Formula	Space group	Case	experiment	Functional	Remark	Result
tetradymite-type Bi2Se2Te	-	biaxially strained by -0.75% in the (0001) plane	unstrained Bi2Se2Te (alloy, R-3m): band gap = 0.25 eV (ARPES at 10-80 K)	DD-r²SCANH	-	theoretical smallest direct gap 1.257 eV
arsenic(III) selenide	P-3m1, #164	pressure: 2 GPa	As2Se3 (phase not stated) at ambient pressure: smallest direct gap = 2.0 eV (single crystal, 300 K, optical absorption)	HSE06+D3	-	theoretical smallest direct gap 0.794 eV
GaFrO2	I-42d, #122	biaxially strained by -2.4% in the (001) plane	-	HSE06 hybrid DFT	-	theoretical smallest direct gap 4.604 eV
KSbTe2	R-3m	-	-	HSE06 hybrid DFT	-	theoretical smallest direct gap 1.647 eV
In3Ga3As4Bi2	P3m1, #156	-	-	HSE06 hybrid DFT	doubtful	theoretical smallest direct gap 0.517 eV
BeCaSe2	I-42d, #122	-	-	AK13	-	theoretical smallest direct gap 3.437 eV
Zn2SnCdTe4	I-4, #82	-1.5% [001] uniaxial strain	-	HSE06 hybrid DFT	-	theoretical smallest direct gap 1.883 eV; energy relative to the unstrained cell 0.448 meV/atom; uniaxial stress, positive in tension -0.270 GPa
ScRbGeCl6	P312, #149	-	-	HSE06 hybrid DFT	-	theoretical smallest direct gap 4.457 eV
Li10N3Br	P-6m2, #187	-	-	r²SCAN+D3(BJ)	-	theoretical smallest direct gap 2.214 eV
ScRbSbH	P3m1, #156	-	-	DFT (PBEsol)	-	theoretical smallest direct gap 1.838 eV
SrLiNaBr4	Cm, #8	pressure: 3 GPa	-	HSE06 hybrid DFT	-	theoretical smallest direct gap 5.721 eV
TaRb2SBr5	I4mm, #107	-	-	HSE06 hybrid DFT	-	theoretical smallest direct gap 2.881 eV